Calculated properties

sX-LDA predicts that InGa2BP4 [P1, triclinic] has a computed band gap of 0.77 eV.

HSE06 gives palmierite-type Ba3V2O8 (-1% biaxial strain in the (0001) plane) a computed band gap of 5.48 eV. In the lab, unstrained Ba3V2O8 (R-3m) shows a band gap of 3.8 eV (powder, diffuse reflectance).

HSE06 gives NiPd4In [Cmmm, orthorhombic] a computed band gap of 0.00 eV.

PBEsol gives CaO2 [Pna21] a computed band gap of 3.50 eV.

LDA predicts that a two-dimensional (2D) nanosheet of SnSe (+3% biaxial strain in its plane) has a computed band gap of 0.94 eV.

revTPSS gives MgHg5S3Te3 [P3m1, trigonal] a computed band gap of 0.00 eV.

r2SCAN gives Fe9Al8In4 [P1, triclinic] (+2.25% biaxial strain in the (100) plane, other dimensions held) a computed band gap of 0.00 eV.

TM gives LaNiO3 [R-3c] a computed band gap of 0.00 eV. Experimentally, it has a band gap of 0 eV (a metal, no gap).

HSE06 predicts that WAlO4 [C2/m, monoclinic] has a computed band gap of 2.36 eV.

AM05 predicts that HgMoO4 [P2/c] has a computed band gap of 1.76 eV.

r2SCAN predicts that Pb3SnS4 [Cmmm, orthorhombic] (at 6 GPa) has a computed band gap of 0.00 eV.

PBEsol+D3(BJ)-ATM predicts that PdSe2 [Pa-3, cubic] (+5.4% shear strain between [110] and [001]) has a computed band gap of 0.00 eV. Measurements on unstrained PdSe2 (layered pentagonal, Pbca) find a band gap of 0.5 eV (optical transmission and reflection).